Simulation summary

With GW (G0W0@LDA), we obtain for Al$_3$PAs$_2$ (space group P3m1) (at 1 GPa) a calculated band gap of 1.82 eV.

With HSE, we obtain for a sheet of W2Se3Te (remark: doubtful) an ionization energy of 5.56 eV.

As measured, PtSi (Pnma) at ambient pressure has a volume of 14.79 Å³/atom (diffraction). Calculations on PtSi (space group Pnma) (at 12 GPa) with LDA yield a volume of 14.0 Å³ per atom.

With GGA-PBE, we obtain for CaOsO2Se (space group P4/mmm) (at 6 GPa) a change in volume of -5.515 %.

With GFN1-xTB (tight binding), we obtain for an ultrathin sheet of ordered W$_{0.5}$Mo$_{0.5}$S$_2$ (+1% biaxial strain in its plane) an energy relative to the unstrained cell of 2.280 meV/atom and a mean in-plane stress, positive in tension of 1.181 N/m.

Calculations on FeCo2Sn3 (space group Cmmm) with GGA-PBE yield a magnetic moment of 0.29 μB per atom.

Calculations on B$_5$N$_4$P (space group R3m) (-3% biaxial strain in the (0001) plane) with GFN1-xTB (tight binding) yield a density of states within about 0.2 eV of the Fermi level of 0.068 states/eV per atom, an energy relative to the unstrained cell of 31.39 meV/atom and a mean in-plane stress, positive in tension of -23.91 GPa.

With GGA-PBE, we obtain for Na$_6$CS (space group P$\bar{6}$m2) a lattice constant a of 4.830 Å, a lattice constant c of 8.657 Å, a density of 1.728 g/cm³ and a mean distance to the nearest neighbour of 2.670 Å.